First-principles data

tetragonal PbVO<sub>3</sub> / Slack's formula on r2SCAN+U's elastic constants / κ<sub>lat</sub> at room temperature from Slack's equation: 9.8 W/(m K)
Mg<sub>2</sub>GaCr<sub>3</sub>S<sub>8</sub> (R-3m) / Slack's formula on r2SCAN's elastic constants / κ<sub>lat</sub> at room temperature from Slack's equation: 3.46 W/(m K)
MgTe (F-43m) / Slack's formula on r2SCAN's elastic constants / κ<sub>lat</sub> at room temperature from Slack's equation: 2.9 W/(m K)
HgIn2S4 (Fd-3m) / Slack's formula on r2SCAN's elastic constants / κ<sub>lat</sub> at room temperature from Slack's equation: 1.0 W/(m K)
ScGaN<sub>2</sub> (Pna2<sub>1</sub>) / Slack's formula on r2SCAN's elastic constants / κ<sub>lat</sub> at room temperature from Slack's equation: 4.3 W/(m K)
YIn(BO<sub>3</sub>)<sub>2</sub> (R-3) / Slack's formula on r2SCAN's elastic constants / κ<sub>lat</sub> at room temperature from Slack's equation: 7.3 W/(m K)
RhSnS (P2<sub>1</sub>/c) / Slack's formula on r2SCAN's elastic constants / κ<sub>lat</sub> at room temperature from Slack's equation: 11.4 W/(m K)
ZrOS (P213) / Slack's formula on r2SCAN's elastic constants / κ<sub>lat</sub> at room temperature from Slack's equation: 6.02 W/(m K)
MgHfO3 (R3c) / Slack's formula on r2SCAN's elastic constants / κ<sub>lat</sub> at room temperature from Slack's equation: 16.7 W/(m K)
CuAuS (Cmcm) / Slack's formula on r2SCAN's elastic constants / κ<sub>lat</sub> at room temperature from Slack's equation: 0.23 W/(m K)
Sr2ZrO4 (P42/ncm) / Slack's formula on r2SCAN's elastic constants / κ<sub>lat</sub> at room temperature from Slack's equation: 4.04 W/(m K)
Zn2GeSiP4 (I-4) / Slack's formula on r2SCAN+rVV10's elastic constants / κ<sub>lat</sub> at room temperature from Slack's equation: 15.9 W/(m K)
CuV<sub>5</sub>O<sub>12</sub> (C2) / Slack's formula on r2SCAN+U's elastic constants / κ<sub>lat</sub> at room temperature from Slack's equation: 2.4 W/(m K)
YHS (P-6m2) / Slack's formula on r2SCAN's elastic constants / κ<sub>lat</sub> at room temperature from Slack's equation: 51.0 W/(m K)
ZnInGaSe<sub>4</sub> (I-4) / Slack's formula on r2SCAN+rVV10's elastic constants / κ<sub>lat</sub> at room temperature from Slack's equation: 3.4 W/(m K)
AlN (F-43m) / Slack's formula on r2SCAN's elastic constants / κ<sub>lat</sub> at room temperature from Slack's equation: 120.2 W/(m K); vs expt.: AlN (wurtzite, P63mc): thermal conductivity = 260 W/(m K)
YInS<sub>3</sub> (Pnma) / Slack's formula on r2SCAN's elastic constants / κ<sub>lat</sub> at room temperature from Slack's equation: 3.0 W/(m K)
Mg<sub>2</sub>GaAsN<sub>4</sub> (Pmn2<sub>1</sub>) / Slack's formula on r2SCAN's elastic constants / κ<sub>lat</sub> at room temperature from Slack's equation: 11.3 W/(m K)
LaCuOS (P4/nmm) / Slack's formula on r2SCAN's elastic constants / κ<sub>lat</sub> at room temperature from Slack's equation: 5.4 W/(m K)
K<sub>2</sub>V<sub>3</sub>O<sub>8</sub> (P4bm) / Slack's formula on r2SCAN+U's elastic constants / κ<sub>lat</sub> at room temperature from Slack's equation: 0.8 W/(m K)
Sb4S3 (Pnma) / Slack's formula on r2SCAN+D3's elastic constants / κ<sub>lat</sub> at room temperature from Slack's equation: 0.3 W/(m K)
CdSb-type ZnAs / Slack's formula on r2SCAN's elastic constants / κ<sub>lat</sub> at room temperature from Slack's equation: 5.37 W/(m K); vs expt.: thermal conductivity = 2 W/(m K) (295 K, total conductivity measured at 2-400 K)
ZnBe2Te3 (Cc) / Slack's formula on r2SCAN+rVV10's elastic constants / κ<sub>lat</sub> at room temperature from Slack's equation: 5.4 W/(m K)
FeV<sub>3</sub>(PO<sub>4</sub>)<sub>6</sub> (R3) / Slack's formula on r2SCAN+U's elastic constants / κ<sub>lat</sub> at room temperature from Slack's equation: 4.79 W/(m K)
Ca2BiScO6 (P21/c) / Slack's formula on r2SCAN's elastic constants / κ<sub>lat</sub> at room temperature from Slack's equation: 8.9 W/(m K)
SbSeI (Pnma) / Slack's formula on r2SCAN+D3's elastic constants / κ<sub>lat</sub> at room temperature from Slack's equation: 0.7 W/(m K)
BaZn2O3 (Immm) / Slack's formula on r2SCAN's elastic constants / κ<sub>lat</sub> at room temperature from Slack's equation: 7.67 W/(m K)
Sn2Te5 (C2/m) / Slack's formula on r2SCAN's elastic constants / κ<sub>lat</sub> at room temperature from Slack's equation: 1.0 W/(m K)
Bi<sub>2</sub>TiO<sub>5</sub> (Cmc2<sub>1</sub>) / Slack's formula on r2SCAN's elastic constants / κ<sub>lat</sub> at room temperature from Slack's equation: 7.3 W/(m K)
Sr<sub>6</sub>ScAl(BO<sub>3</sub>)<sub>6</sub> (R-3) / Slack's formula on r2SCAN's elastic constants / κ<sub>lat</sub> at room temperature from Slack's equation: 4.1 W/(m K)
Ca<sub>3</sub>AlAs<sub>3</sub> (Pnma) / Slack's formula on r2SCAN's elastic constants / κ<sub>lat</sub> at room temperature from Slack's equation: 3.66 W/(m K)